Simulation summary

Na$_3$ScO$_3$ (C2/m); r²SCAN; crystal density: 2.24 g cm⁻³; energy relative to the most stable decomposition products: 194 meV/atom; energy of cohesion: 4.42 eV/atom
YCuS$_2$ (P2$_1$2$_1$2$_1$); r²SCAN; crystal density: 4.49 g cm⁻³; energy relative to the most stable decomposition products: 52 meV/atom; energy of cohesion: 5.03 eV/atom
YPtSi$_2$ (Cmcm); r²SCAN; average volume per atom: 18.1 Å³/atom
Li$_2$AuAs (C2/c); HSEsol; net magnetization: 0.00 μB/atom
Lu4Hf3O12 (P-1); HSE06; average volume per atom: 12.7 Å³/atom
CaMg(CO3)2 (R-3c); r²SCAN; average volume per atom: 10.7 Å³/atom; vs measured: CaMg(CO3)2 (R-3): volume 10.67 Å³/atom (diffraction)
spinel manganese ferrite (Fd$\bar{3}$m), transition: Curie; PBE+U linear response; Curie-Weiss temperature from linear response: -758 K; magnon bandwidth from linear-response theory: 102 meV; linear-response spin-wave stiffness constant: 331 meV Å²; vs measured: Curie-Weiss temperature 580 K (spinel, polycrystal, magnetic susceptibility)
tantalum pentoxide (Ta$_2$O$_5$) (I$\bar{4}$m2); r²SCAN; net magnetization: 0.00 μB/atom
strontium selenite (SrSeO$_3$) (Pnma); r²SCAN; average volume per atom: 15.3 Å³/atom; vs measured: SrSeO3 (P21/m): volume 15.29 Å³/atom (295 K, diffraction)
Tl$_4$WO$_5$ (I4), ISPIN = 1; r²SCAN; ΔH$_f$: -1.44 eV/atom
BaSrBe$_2$O(BO$_3$)$_2$ (P312); r²SCAN+rVV10; ΔH$_f$: -3.05 eV/atom
finnemanite (Pb$_5$As$_3$O$_9$Cl); r²SCAN+rVV10; average volume per atom: 17.9 Å³/atom; vs measured: volume 18.03 Å³/atom (298 K, diffraction)
MgTi$_2$Si$_2$ (P4/mbm); r²SCAN; average volume per atom: 15.8 Å³/atom
ThCr$_2$Si$_2$ (I4/mmm); GGA-PBE; ΔH$_f$: -0.47 eV/atom
rock-salt potassium fluoride, start: r²SCAN; GW (G0W0 from r²SCAN); calculated bandgap energy: 10.63 eV; vs measured: band gap 10.8 eV (rock salt, mostly low-temperature values)
manganese dioxide (MnO$_2$) (P4$_2$/m); r²SCAN+U; largest altermagnetic splitting between spin-up and spin-down bands: 0.19 eV; mean altermagnetic band splitting: 0.035 eV; energy of the lowest non-altermagnetic order relative to the lowest altermagnetic order: 8.2 meV per magnetic atom